Compound  Symmetry  System  Theory  Remark  Result  experimental value
cubic AlCo₂Ti  Fm3̄m, cubic  lattice fixed to that of TiPt₂Al  DFT-PBEsol  -  near-Fermi-level density of states (DOS, window half-width ≈ 0.2 eV) 0.453 states/eV per atom; average Fermi velocity 3.304 10⁵ m/s; spin polarization near EF 78.90 %; maximum local spin moment 0.749 Bohr magnetons  -
C6H2F4  P21/c  at 6 GPa  r²SCAN+D3(BJ)  -  unit-cell parameter a 4.154 Å; b lattice parameter 9.243 Å; unit-cell edge length c 5.593 Å; crystallographic density Dx 2.386 g/cm3; nearest-neighbor distance averaged over all atoms 1.249 Å; min. F–1NN distance 1.337 Å  C6H2F4 (P21/c): a = 4.472, b = 10.285, c = 6.342 Å (single crystal, 135 K, single-crystal diffraction, on the paper's own axes)
tetragonal AuNi₉Sn₂  P4/mmm, tetragonal  -  DFT (LDA)  -  near-Fermi-level density of states (DOS, window half-width ≈ 0.4 eV) 1.316 states/eV per atom  -
monoclinic Mo₂NbW₈  C2/m, monoclinic  at a pressure of 6 GPa  DFT-r2SCAN  -  unit-cell parameter a 16.11 Å; b lattice parameter 3.156 Å; unit-cell edge length c 7.068 Å; crystallographic density Dx 16.81 g/cm3; nearest-neighbor distance averaged over all atoms 2.716 Å; average distance from the Mo site to its 14 nearest neighbors 2.909 Å  -
monoclinic AsCuLiRb  P2₁/m, monoclinic  (001)-plane biaxial strain: +3%, cell clamped out of plane  evGW0@PBEsol  -  calculated electronic band gap 1.10 eV  -
monoclinic HgPb₂S₂Se₂Sn  Pm, monoclinic  -  PET-MAD-S 1.6 (machine-learned potential)  -  V/N 27.4 Å3/atom  -
tetragonal H₄K₂Ni  I4/mmm, tetragonal  -  DFT-PBEsol  -  K0 17 GPa  -
Ge7S5Se2  R-3m  -  PET-OMat-S (machine-learned potential)  -  E_f -0.20 eV/atom  -
hexagonal GePd₂  P6̄2m, hexagonal  lattice fixed to that of Ni₂Ge  r²SCAN-L  -  near-Fermi-level density of states (DOS, window half-width ≈ 0.2 eV) 0.194 states/eV per atom  -
cubic IrTi₃  Fm3̄m, cubic  -  DFT-r2SCAN  not the ground state  net spin moment 0.71 μ_B/atom  -
HfSnS3Te  P3m1  -  vdW-DF-C09  -  V/N 24.2 Å3/atom  -
orthorhombic Ge₄HfMo₂V₃  Amm2, orthorhombic  -  DFT-r2SCAN  -  near-Fermi-level density of states (DOS, window half-width ≈ 0.2 eV) 0.752 states/eV per atom  -
orthorhombic CoSc₂Ta  Imm2, orthorhombic  +2% (010) biaxial strain  DFT-PBEsol  -  near-Fermi-level density of states (DOS, window half-width ≈ 0.2 eV) 0.939 states/eV per atom; average Fermi velocity 2.561 10⁵ m/s; strain energy Es 9.585 meV per atom; average in-plane normal stress (+ tensile, − compressive) 4.178 GPa  -
tetragonal AgCNi₂Ru  P4/mmm, tetragonal  lattice fixed to that of MgRuNi₂C  DFT-r2SCAN  -  near-Fermi-level density of states (DOS, window half-width ≈ 0.2 eV) 1.011 states/eV per atom; Hill shear modulus 91.88 GPa; Hill-averaged Young's modulus 245.0 GPa; single-crystal elastic constant C11 375.8 GPa; single-crystal elastic constant C12 189.2 GPa; single-crystal elastic constant C13 143.0 GPa  -
AuGaOS  P21/c  -  M06-HF  -  calculated smallest valence-to-conduction band gap at the same k-point 9.161 eV; optical transition energy (median) 13.46 eV  -
cubic Cu₃N  -  -  PET-OMAD-S+D3(BJ) (machine-learned potential)  -  V/N 13.0 Å3/atom  volume = 13.87 Å³/atom (diffraction)
orthorhombic Ge₄HfTa₆Zr  Amm2, orthorhombic  -  PET-OMat-S (machine-learned potential)  -  V/N 17.9 Å3/atom  -
trigonal Co₃Ni₃Pd₂  P3m1, trigonal  -  MACE-MPA-0 (machine-learned potential)  -  E_f 0.08 eV/atom  -
orthorhombic GeO₈Sn₃  Immm, orthorhombic  (001)-plane biaxial strain: -2.4%, cell clamped out of plane  DFT-HSE06  -  calculated smallest valence-to-conduction band gap at the same k-point 3.631 eV; optical transition energy (median) 12.35 eV; strain energy Es 28.55 meV per atom; average in-plane normal stress (+ tensile, − compressive) -17.34 GPa  -
antiperovskite Co₄N  -  -  r²SCAN+SOC  -  near-Fermi-level density of states (DOS, window half-width ≈ 0.2 eV) 0.996 states/eV per atom; maximum local spin moment 2.084 Bohr magnetons; largest single-atom μ_orb (magnitude) 0.078 Bohr magnetons  Co4N (Pm-3m): ordered moment = 1.48 μB (film, for Co, 300 K, XMCD)
Co4Pd5  I4/mmm  -  EAM (force field)  -  Hill shear modulus 62.45 GPa; Hill-averaged Young's modulus 169.3 GPa; single-crystal elastic constant C11 298.4 GPa; single-crystal elastic constant C12 114.9 GPa; single-crystal elastic constant C13 171.4 GPa; single-crystal elastic constant C33 245.1 GPa  -
tetragonal AlTiW₆  P4/mmm, tetragonal  -  MACE-MPA-0 (machine-learned potential)  -  V/N 15.8 Å3/atom  -
Lu3Ru2Zn4  C2/m  on the lattice of La3Ru2Zn4  DFT-r2SCAN  -  nearest-neighbor distance averaged over all atoms 2.654 Å; mean first-shell distance at the Lu site 3.211 Å  -
rhombohedral AsGaO₃  R3m, rhombohedral  -  DFT (LDA)  -  frequency of the lowest Γ-point optical mode (negative values denote imaginary frequencies) 196.4 cm^-1; mean electronic dielectric constant ε∞ 4.210; isotropically averaged refractive index n(λ → ∞) 2.052; extraordinary minus ordinary refractive index -0.065  -
Mn2Fe3Pt2Ni  Pmm2  -  DFT-PBEsol  not the ground state; doubtful  net spin moment 1.88 μ_B/atom  -
orthorhombic Ag₂Cu₂Pd₅Sn₃  Imm2, orthorhombic  +2.4% strain along the [001] axis, no transverse cell relaxation  DFT-PBEsol  -  near-Fermi-level density of states (DOS, window half-width ≈ 0.4 eV) 0.379 states/eV per atom; strain energy Es 3.935 meV per atom; uniaxial tensile stress (negative in compression) 3.277 GPa  -
hexagonal AsS₂  P6₃/mmc, hexagonal  -  rev-vdW-DF2  -  near-Fermi-level density of states (DOS, window half-width ≈ 0.2 eV) 0.573 states/eV per atom; total energy with respect to the C2/m structure 330.9 meV per atom  -
tetragonal Cs₃FH₂  I4/mmm, tetragonal  -  PBE0  -  calculated electronic band gap 4.36 eV  -
monoclinic CoTeY₃  P2₁/m, monoclinic  -  MACE-MPA-0 (machine-learned potential)  -  Hill shear modulus 25.72 GPa; Hill-averaged Young's modulus 67.13 GPa; Hill-averaged Poisson ratio 0.305; polycrystalline longitudinal sound velocity 3.983 km/s; transverse elastic wave velocity in the polycrystal 2.110 km/s; θD^el 236.8 K  -
monoclinic CoCu₅  P2/m, monoclinic  -  MACE-MPA-0 (machine-learned potential)  -  Hill shear modulus 55.65 GPa; Hill-averaged Young's modulus 147.3 GPa; Hill-averaged Poisson ratio 0.323; polycrystalline longitudinal sound velocity 4.917 km/s; transverse elastic wave velocity in the polycrystal 2.513 km/s; θD^el 367.9 K  -
cubic GeHf₆Si  Pm3̄, cubic  -  PET-OMAD-S (machine-learned potential)  -  polycrystalline longitudinal sound velocity 3.815 km/s; transverse elastic wave velocity in the polycrystal 2.035 km/s; θD^el 252.7 K  -
monoclinic NiPd₂Si₄  C2/m, monoclinic  [100] axis strained uniaxially by -0.8%  DFT (LDA)  -  near-Fermi-level density of states (DOS, window half-width ≈ 0.2 eV) 0.341 states/eV per atom  -